{"formula": "AuVMoC2", "sg": "Pnnm", "xc": "DFT (PBE)", "maximum spin magnetic moment on a single atom [Bohr magnetons]": 0.090}
{"formula": "rhombohedral Mn5Ni8Sn3", "sg": "R-3m", "xc": "DFT (PBE)", "maximum spin magnetic moment on a single atom [Bohr magnetons]": 3.600}
{"formula": "hexagonal EuCo3Al2", "sg": "P6/mmm", "xc": "PBE+U", "maximum spin magnetic moment on a single atom [Bohr magnetons]": 6.700}
{"formula": "VSSe", "case": "2D slab, in the MoSSe lattice", "xc": "DFT (PBE)", "maximum spin magnetic moment on a single atom [Bohr magnetons]": 0.901}
{"formula": "Ba2PbOsO6", "sg": "Fm-3m", "case": "at 3 GPa", "xc": "HSE03", "maximum spin magnetic moment on a single atom [Bohr magnetons]": 0.997}
{"formula": "rhombohedral silver chromium disulfide", "sg": "R3m", "case": "alternating spin-up and spin-down (10-11) planes", "measured": "AgCrS2 (R3m): ordered moment 2.66 μB (for Cr, 1.5 K, neutron powder diffraction)", "xc": "DFT (PBEsol)", "maximum spin magnetic moment on a single atom [Bohr magnetons]": 2.642, "total energy with respect to the ferromagnetically initialized calculation [meV per Cr atom]": -20.36}
{"formula": "orthorhombic LiFeHf2O6", "sg": "Pmm2", "case": "at 8 gigapascals", "xc": "hybrid DFT (HSE06)", "maximum spin magnetic moment on a single atom [Bohr magnetons]": 4.183}
{"formula": "cubic titanium monotelluride", "sg": "F-43m", "xc": "WC", "maximum spin magnetic moment on a single atom [Bohr magnetons]": 1.520}